Calculated properties

Q: What does r2SCAN give for a (010) film of TiRuO4 (about 13 Å thick ({110} on the underlying tetragonal axes), with S for the outermost O)?
A: The total magnetic moment per atom is 0.26 μB/atom.

Q: What does HSE06@PBE give for a neutral S-site vacancy (V$_{S}$) in SnSiS$_2$Se$_2$ in C2, No. 5 (in-plane biaxial strain of +3%, (001)-oriented ({110} in the tetragonal setting), supercell size 30 atoms)?
A: The calculated widest band gap in the vicinity of the Fermi level is 2.404 eV and the calculated electronic gap between occupied and empty levels is 2.404 eV.

Q: What does PBE give for Al$_3$GaN$_4$ in P6$_3$mc, No. 186?
A: The cell volume per atom is 10.9 Å^3/atom.

Task: estimate the MACE-MPA-0 (machine-learned potential) result for BaFe$_2$S$_3$ in Cmcm, No. 63.
Answer: cell volume per atom 20.4 Å^3/atom
Measurements on it find a volume of 21.70 Å³/atom (diffraction).

Task: estimate the WC result for Ti2VFe3 in P-3m1.
Answer: maximum spin magnetic moment on a single atom 0.308 μB

Q: What does PET-OMat-S (machine-learned potential) give for delafossite PtCoO$_2$ (11-20) (t$_{film}$ = 7.0 Å)?
A: The surface formation energy is 1.35 J/m².

Task: estimate the PBEsol result for a neutral Zr-site vacancy (V$_{Zr}$) in a sheet of ZrPI (36-site supercell) (remark: doubtful).
Answer: valence band maximum below the vacuum level 5.40 eV

Q: What does RPBE give for a (10-10) film of NbN (about 10 Å thick)?
A: The WF is 3.47 eV.

Q: What does PBEsol give for CoNiB$_2$ (100) in Pmn2$_1$, No. 31 (t$_{film}$ = 7.4 Å)?
A: The ⟨d$_{NN}$⟩ is 1.920 Å, the vertical distance between the film's topmost and bottommost nuclei is 5.886 Å and the shortest nearest-neighbor distance is 1.773 Å.

Task: estimate the r2SCAN result for NbZrN$_2$ in P-6m2, No. 187.
Answer: near-Fermi-level density of states (DOS, window half-width ≈ 0.2 eV) 0.373 states/eV per atom and Fermi velocity averaged over the Fermi surface 4.318 10⁵ m/s

Task: estimate the PBEsol result for Mo$_2$GeSi$_3$ (010) in Amm2, No. 38 (t$_{film}$ = 9.1 Å).
Answer: surface formation energy 2.29 J/m²

Task: estimate the PBEsol result for anosovite-type Ta$_3$N$_5$ (001) (t$_{film}$ = 10.2 Å).
Answer: calculated lowest direct band-gap energy E$_{dir}$ 1.351 eV